Calculated properties

Task: estimate the PBE result for CoHf2O5 in Cmcm, No. 63.
Answer: V/N 13.6 Å3/atom

Task: estimate the PBEsol against the same mixture result for ordered K0.5Li0.5ClO4 in P-3, No. 147 (compare: mixture).
Answer: ΔE vs. competing-phase mixture (PBEsol) -70 meV per atom

Q: What does HSE06 give for RbBi2BrF6 in C2/m, No. 12?
A: The computed band gap is 5.14 eV.

Task: estimate the r2SCAN result for Sm3Bi in Pm-3m.
Answer: E_f -0.49 eV per atom

Q: What does r2SCAN+U give for Fe3Ti5O12 in P1?
A: The density is 4.67 g/cm^3 and the ΔE vs. competing phases is 58 meV per atom.

Task: estimate the r2SCAN+rVV10 result for Tc3S2Br5 in R3, No. 146.
Answer: computed band gap 1.45 eV

Q: What does r2SCAN+rVV10 give for ZrCl4 in P2/c, No. 13?
A: The V/N is 27.2 Å3/atom.
In experiments on it, the volume is 27.82 Å³/atom (diffraction).

Q: What does r2SCAN give for KAuTe in Ibam, No. 72?
A: The density is 5.73 g/cm^3, the ΔE vs. competing phases is 34 meV per atom and the cohesive energy is 2.92 eV per atom.

Task: estimate the PBE result for Cs2KAs in P63/mmc, No. 194.
Answer: V/N 60.2 Å3/atom

Q: What does r2SCANh give for SrAcCuH6 in I4mm, No. 107?
A: The computed lowest direct bandgap is 1.30 eV, the density is 6.10 g/cm^3 and the ΔE vs. competing phases is 26 meV per atom.

Q: What does r2SCAN give for Li4SnO4 in C2/m, No. 12?
A: The computed band gap is 3.35 eV.

Task: estimate the r2SCAN result for RbEuCl3 in Pnma, No. 62.
Answer: density 3.46 g/cm^3, ΔE vs. competing phases 18 meV per atom and cohesive energy 3.91 eV per atom

Q: What does r2SCAN give for TaNiAl in Cmcm, No. 63?
A: The density is 10.64 g/cm^3, the ΔE vs. competing phases is -11 meV per atom and the cohesive energy is 5.89 eV per atom.

Q: What does r2SCAN+rVV10 give for TlInO2Cl2 in Pmm2, No. 25?
A: The density is 5.81 g/cm^3, the ΔE vs. competing phases is 35 meV per atom and the cohesive energy is 3.52 eV per atom.

Q: What does r2SCAN give for RbTiF3 in Pm-3m, No. 221?
A: The density is 4.14 g/cm^3, the ΔE vs. competing phases is 80 meV per atom and the cohesive energy is 4.75 eV per atom.

Q: What does r2SCAN give for Ba3CoFeO7 in I4mm, No. 107?
A: The density is 6.39 g/cm^3, the ΔE vs. competing phases is 80 meV per atom, the cohesive energy is 5.14 eV per atom and the density of states at the Fermi energy is 0.13 per eV per atom.

Task: estimate the r2SCAN linear response, Monte Carlo result for LiCo2FeS4 in C2 (transition: Néel).
Answer: T_N (linear response) 531 K

Task: estimate the r2SCAN result for MnPd2F6 in P42/mnm, No. 136.
Answer: density 5.18 g/cm^3, ΔE vs. competing phases 55 meV per atom and cohesive energy 3.77 eV per atom

Q: What does PBE give for LaMnO3 in Pnma?
A: The V/N is 12.3 Å3/atom.
In the lab, LaMnO3 (Pnma) shows a volume of 12.24 Å³/atom (diffraction).

Task: estimate the r2SCAN result for Cu3SbS3 in R-3.
Answer: V/N 19.9 Å3/atom
Measurements on Cu3SbS3 (I-43m) find a volume of 19.51 Å³/atom (diffraction).

Q: What does HSE06 give for Tl3PbBr5 in P41, No. 76?
A: The computed band gap is 3.50 eV.

Task: estimate the r2SCAN+U result for Rb2CrCl2F4 in I4/mmm, No. 139.
Answer: density 3.31 g/cm^3 and ΔE vs. competing phases 61 meV per atom

Q: What does LDA give for Mn2WF7 in C2/m, No. 12?
A: The net magnetisation μ0M calculated with LDA is 0.00 T.

Task: estimate the r2SCAN+U result for Cs3Cr2Cl7F2 in Cm, No. 8.
Answer: maximum on-site magnetic moment 2.32 Bohr magnetons, μ_0M_s 0.00 T and ferromagnetic stabilization energy relative to the lowest competing magnetic order -2 meV per magnetic atom

Q: What does r2SCAN give for MoAl5B2C2 in P-6m2, No. 187 (treated as non-magnetic)?
A: The computed band gap is 0.00 eV.

Task: estimate the the learned potential PET-MAD, at its own relaxed structure and not DFT's result for Li2AgF4 in P21/c, No. 14.
Answer: equilibrium volume predicted by a machine-learned interatomic potential 12.62 Å3/atom, E_f (MLIP energies, MLIP-relaxed geometries) -2.304 eV per atom and MLIP energy above competing phases (MLIP-relaxed structures) 71 meV per atom

Q: What does r2SCAN give for SrEuNi4P4 in P4/mmm, No. 123?
A: The total magnetic moment per atom is 0.00 μ_B/atom.

Task: estimate the r2SCAN result for ScHfCN in R-3m, No. 166.
Answer: V/N 12.1 Å3/atom

Task: estimate the rev-vdW-DF2 result for RaCl2 in P4/nmm.
Answer: E_f -2.68 eV per atom

Q: What does r2SCAN+U+rVV10 give for TiSCl in P1?
A: The V/N is 21.6 Å3/atom.

Q: What does r2SCAN+rVV10 give for NiSc7I12 in R-3, No. 148?
A: The E_f is -1.27 eV per atom.

Task: estimate the r2SCAN result for Rb5Ni4O9 in Imm2.
Answer: density 3.65 g/cm^3, ΔE vs. competing phases 66 meV per atom and cohesive energy 3.90 eV per atom